crystal	space group	system	measured	method	remark	result
N2Sn	Pa-3	-	-	HSE06 hybrid DFT	-	theoretical minimum vertical gap between the valence and conduction bands 2.66 eV; theoretical SOC-corrected band gap 2.40 eV
AgAl3As2Se2	P-4m2	-	-	r2SCAN meta-GGA	-	magnetic moment 0.00 Bohr magnetons per atom
SrTeO4	P21/c	-	-	G₀W₀@r2SCAN, before the exciton	-	theoretical G₀W₀ quasiparticle gap (excitonic effects neglected) 5.45 eV
B2O6Pb3	P-1	-	-	r2SCAN meta-GGA	-	atomic volume 15.1 Å^3/atom
Ag2GeSTe2	Cmc2_1	-	-	r2SCAN+rVV10	-	mass per unit volume 5.82 g cm⁻³; decomposition energy (negative if stable) 59 meV/atom; cohesion energy 3.17 eV atom⁻¹
Be2Te3Zn	Cc	-	-	TASK	-	theoretical difference between the minimum direct gap and the fundamental gap with the TASK functional 0.37 eV
N2ScTi(101) slab	C2/m	-	-	r2SCAN meta-GGA	-	work function Φ 2.37 eV
Li4Mn3O8	R-3m	-	-	r2SCAN+U	the magnetic order is undecided	max. atomic moment 2.63 Bohr magnetons; J_s 0.76 T; energy of the lowest non-ferromagnetic order relative to the ferromagnetic state 0.0 meV per magnetic atom
La2NiZn	P21/m	-	-	r2SCAN+rVV10, from the optical spectrum	-	Drude plasma frequency 2.66 eV
GaIr3U2	P6_3/mmc	-	-	r2SCAN meta-GGA	-	formation energy -0.75 eV atom⁻¹
double perovskite YNMO	-	temperature: 300	-	Boltzmann equation in r2SCAN	-	mean phonon Γ/ω (r2SCAN, 300 K) 1.7 %
LiZnBO3	Cc	temperature: 300, grain: 20, mass of: Zn, mass: 9.0	-	Boltzmann equation in r2SCAN, with Zn's mass set to 9	-	κ_l,avg (300 K, BTE, r2SCAN, mass of one element modified) 6.60 W m-1 K-1; r2SCAN Boltzmann-transport lattice thermal conductivity κ_l along the best-conducting direction at 300 K after mass substitution on one element 8.49 W m-1 K-1; κ_lat along the lowest-conductivity axis (T = 300 K, BTE, r²SCAN, mass of one atomic species changed) 4.43 W m-1 K-1; r2SCAN-BTE phonon thermal conductivity anisotropy factor (highest/lowest direction) at 300 K after changing the atomic mass of one element 1.92; mean phonon thermal conductivity of the isotopically pure crystal at 300 K from the Boltzmann transport equation in r2SCAN, with the mass of one element altered 6.68 W m-1 K-1; mean fractional linewidth ⟨Γ/ω⟩ at T = 300 K from the phonon BTE (r2SCAN, one element assigned a different mass) 3.31 %
CaBr2·2H2O	C2/m	-	-	r2SCAN+rVV10	-	mass per unit volume 2.66 g cm⁻³; decomposition energy (negative if stable) 11 meV/atom; cohesion energy 3.74 eV atom⁻¹
Li4Pd3	I4/mmm	-	-	DFT-LDA	-	atomic volume 12.4 Å^3/atom
AlBi3In2	I-4m2	temperature: 300, mass of: Bi, mass: 121.8	-	Boltzmann equation in r2SCAN+rVV10, with Bi's mass set to 121.8	without scattering by electrons; metallic, and in good metals electrons carry most of the heat; the lattice part leaves out scattering by electrons, so may be too high	r2SCAN lattice thermal conductivity κ_lat in the b direction at 300 K from the Boltzmann transport equation with one element's mass altered 4.73 W m-1 K-1; r²SCAN Boltzmann transport lattice thermal conductivity κ_lat along c at 300 K with an artificial mass for one element 3.03 W m-1 K-1
AgKTe3Zr	Cmcm	-	-	HSE06 hybrid DFT	-	theoretical energy band gap 0.27 eV
Bi2CaLa2	I4/mmm	-	-	r2SCAN meta-GGA	-	width of the photon-energy range with indefinite permittivity 0.00 eV; chroma C* 6; CIE 1976 lightness (L*) 68; a* (redness/greenness) -4; b* color value (+ yellow, − blue) -5; minimum plasma frequency over polarization directions 0.74 eV
AsGe2Hg2P3	Cmm2	-	-	HSE06+D3	-	mass per unit volume 6.67 g cm⁻³; decomposition energy (negative if stable) 88 meV/atom
AlCo3Fe2	Cmmm	-	-	r2SCAN meta-GGA	-	ratio of the second-largest to the largest principal plasma energy 0.93; flat-surface absorptance averaged over the solar spectrum 42 %; visible light transmittance of a film 10 nm thick 20 %; localised surface plasmon Q factor (−ε_1/ε_2) for 633 nm light 0.00; power reflection coefficient at 633 nm 55 %; reflectivity difference ΔR between polarisations at λ = 633 nm 3 points
AuK3Te(031) slab	Pnma	-	-	r2SCAN meta-GGA	-	E_surf 0.19 J/m^2
CsErSe3Zn	Cmcm	-	volume = 29.45 Å³/atom (153 K, diffraction)	HSEsol	-	atomic volume 29.0 Å^3/atom
Ca2LaRh	Cmcm	-	-	r2SCAN meta-GGA	-	atomic volume 31.9 Å^3/atom
HfNTa	P4/nmm	wavelength: 555, thickness: 200	-	PBEsol, for the best-conducting or the mean polarisation	above a zero of ε1 at 2.74 eV that is too damped to count	lowest plasmon energy for the most conductive or the average polarisation 19.21 eV
AcOF	F-43m	-	-	r2SCAN meta-GGA	-	atomic volume 17.6 Å^3/atom
barium cadmium niobate	P-3m1	-	-	HSE06 hybrid DFT	-	theoretical minimum vertical gap between the valence and conduction bands 4.63 eV
Ca3Se4Sn	R-3m	temperature: 300	-	r2SCAN meta-GGA	-	largest principal value of the r2SCAN BTE lattice thermal conductivity tensor at 300 K 1.71 W m-1 K-1; isotopically pure average lattice thermal conductivity at 300 K (r2SCAN, BTE) 1.61 W m-1 K-1; 4-phonon to total scattering rate ratio for heat-carrying modes (phonon BTE, r2SCAN, 300 K) 20.5 %; Λ at κ_cum/κ_L = 0.5 (r2SCAN phonon BTE, 300 K) 4.8 nm; r2SCAN-BTE κ_l ∥ a at 300 K 1.71 W m-1 K-1; κ_L along b at 300 K (r2SCAN, phonon BTE) 1.71 W m-1 K-1
CuTaS3	Pnma	temperature: 300, grain: 20	-	r2SCAN+rVV10	-	lattice thermal conductivity along the c axis at 300 K (BTE, r2SCAN) 4.56 W m-1 K-1
Ga2SbSc5(011) slab	Cmcm	-	-	r2SCAN+rVV10	-	E_surf 1.49 J/m^2
HfPd15Sn4(115) slab	P4/mmm	-	-	r2SCAN+rVV10	-	work function Φ 4.77 eV
Heusler InPd2Sc	Fm-3m	-	-	phonons alone in r2SCAN, at 300 K	-	r2SCAN electron mean free path at 300 K, including any spin-orbit correction 6.6 nm; phonon-limited electrical resistivity at 300 K 16.74 uOhm cm
TlFeF6	R-3	-	-	r2SCAN meta-GGA	-	atomic volume 13.9 Å^3/atom
CuIn3Se5	P1	-	-	Boltzmann equation in r2SCAN+rVV10	-	wave-like tunneling fraction of the lattice thermal conductivity at 300 K from the Boltzmann transport equation with r2SCAN 2.56 %; κ_L,max/κ_L,min at 300 K (r2SCAN, BTE) 1.20; lowest principal lattice thermal conductivity at 300 K from the phonon Boltzmann equation with r2SCAN force constants 3.02 W m-1 K-1; mean fractional phonon linewidth at T = 300 K from r²SCAN Boltzmann transport calculations 1.88 %; directionally averaged lattice thermal conductivity κ_L at 300 K from the r2SCAN phonon BTE 3.27 W m-1 K-1; direction-averaged lattice thermal conductivity κ_L for 20 nm grains at 300 K from dispersion-corrected r2SCAN 0.931 W m-1 K-1